Simulation summary

| Formula | Space group | Theory | Volume [Å³ per atom] | expt. |
|---|---|---|---|---|
| Ca2FeO6Rh | P21/c | r2SCAN+U | 11.2 | - |
| Ge2Si2Ti5 | Cmce | DFT (r2SCAN) | 15.8 | - |
| Al5NiSc | P4/mmm | DFT (r2SCAN) | 16.1 | - |
| AgMn3Ni12 | P4/mmm | DFT (r2SCAN) | 11.4 | - |
| Co2RuZr3 | Cmmm | DFT (r2SCAN) | 16.8 | - |
| F12K2Ni3Tl | R-3m | r2SCAN+U | 14.9 | - |
| Ag4BiCa | F-43m | DFT (r2SCAN) | 21.5 | - |
| F5GaMg | P212121 | DFT (r2SCAN) | 11.2 | - |
| BrMoO4Tb | P-1 | DFT (r2SCAN) | 17.7 | - |
| Al2LaPtRh | P4/nmm | DFT (r2SCAN) | 19.1 | - |
| CuS2Sc4 | Cmcm | DFT (r2SCAN) | 19.1 | - |
| FeMgO12P3Ti | R3c | r2SCAN+U | 12.0 | - |
| AuCaGaMg | Amm2 | DFT (r2SCAN) | 21.5 | - |
| BiY2 | Pnma | r2SCAN+rVV10 | 29.6 | - |
| HfSnTi | P-62m | DFT (r2SCAN) | 20.4 | - |
| La5N2Sn2 | P4/mmm | r2SCAN+rVV10 | 27.9 | - |
| C13H18N2O4 | P-1 | r2SCAN+rVV10 | 9.0 | - |
| KSrVF6 | P-31c | r2SCAN+U | 17.2 | - |
| Br2F8K | C2/m | r2SCAN+rVV10 | 17.1 | - |
| BaAg2AuZn | Imm2 | DFT (r2SCAN) | 24.0 | - |
| Y8As3NSe4 | R-3m | DFT (r2SCAN) | 23.1 | - |
| CaCu2V2O8 | P21/c | DFT (r2SCAN) | 13.0 | - |
| Au2CsORb6 | P1 | DFT (r2SCAN) | 50.4 | - |
| BaBi4Sr | Pm | r2SCAN+rVV10 | 35.7 | - |
| CoGa4Ni2Sc | R-3m | DFT (r2SCAN) | 14.2 | - |
| Co2Sb2Y | I4/mmm | DFT (r2SCAN) | 19.3 | - |
| NiCu3 | Imm2 | DFT (r2SCAN) | 11.2 | - |
| NaC3O3N3H3Cl | P63/mmc | DFT (r2SCAN) | 11.6 | volume = 11.62 Å³/atom (298 K, diffraction) |
| TlEuPS4 | Pnma | r2SCAN+rVV10 | 24.5 | - |
| AgBaF6In | P312 | DFT (r2SCAN) | 18.5 | - |
| Mg3Zn2 | Immm | DFT (r2SCAN) | 19.1 | - |
| Ge3La2Ni4Sn | P-4m2 | DFT (r2SCAN) | 17.8 | - |